We ran r²SCAN on Al2TaNbO8 (Pnc2) and found that its average volume per atom is 10.0 Å³ per atom.

When In2PSb (P3m1, no. 156) (25% unlike-species pairs, P3m1 ordering) is calculated with GGA-PBE, the average volume per atom is 31.3 Å³ per atom.

We ran GGA-PBEsol on Al3Sc3YN7 (R3m, no. 160) ((0001)-plane biaxial strain: +1.2%) and found that its average volume per atom is 10.6 Å³ per atom.

We ran MACE-MPA-0 (machine-learned potential) on Ga2Al2SbPAs2 (Aem2) (-4.5% biaxial strain in the (010) plane) and found that its average volume per atom is 22.8 Å³ per atom.

When indium nitride (3 GPa) is calculated with PBE+D3(BJ), the average volume per atom is 15.4 Å³ per atom. Experiment gives InN (P63mc) at ambient pressure a volume of 15.39 Å³/atom (diffraction).

When ZnCd3Se4 (Cmmm, no. 65) is calculated with PET-MAD-S 1.6 (machine-learned potential), the average volume per atom is 22.3 Å³ per atom.

We ran GGA-PBEsol on Hf2TiCN2 (Pm) and found that its average volume per atom is 11.0 Å³ per atom.

We ran WC on Pt (Fm-3m) and found that its average volume per atom is 15.2 Å³ per atom. In experiments on it, the volume is 15.08 Å³/atom (diffraction).

When β-cristobalite SiO2 (I-42d) is calculated with GGA-PBEsol, the average volume per atom is 13.6 Å³ per atom. When SiO2 (P3221) is measured, the volume is 12.56 Å³/atom (298 K, diffraction).

When gallium nitride (-1% [11-20] uniaxial strain) is calculated with Stillinger-Weber (force field), the average volume per atom is 11.4 Å³ per atom. Experiment gives unstrained GaN (P63mc) a volume of 11.52 Å³/atom (diffraction).

We ran rev-vdW-DF2 on Sn2Sb2O5 (P-3m1, no. 164) and found that its average volume per atom is 16.1 Å³ per atom.

When MoPtS4 (P2/m, no. 10) (2 GPa) is calculated with rev-vdW-DF2, the average volume per atom is 17.8 Å³ per atom.

We ran SevenNet-0 (machine-learned potential) on L12 FeNi3 (Pm-3m) (+1% uniaxial strain along [001]) and found that its average volume per atom is 11.1 Å³ per atom. When unstrained FeNi3 (Pm-3m) is measured, the volume is 11.14 Å³/atom (diffraction).

When W3GeSi5 (Fmm2, no. 42) is calculated with PET-MAD-S 1.6 (machine-learned potential), the average volume per atom is 13.6 Å³ per atom.

We ran DFT-LDA on Co2IrTi (P4/mmm, no. 123) and found that its average volume per atom is 11.8 Å³ per atom.

When GaBS2 (P-6m2, no. 187) is calculated with rev-vdW-DF2, the average volume per atom is 17.3 Å³ per atom.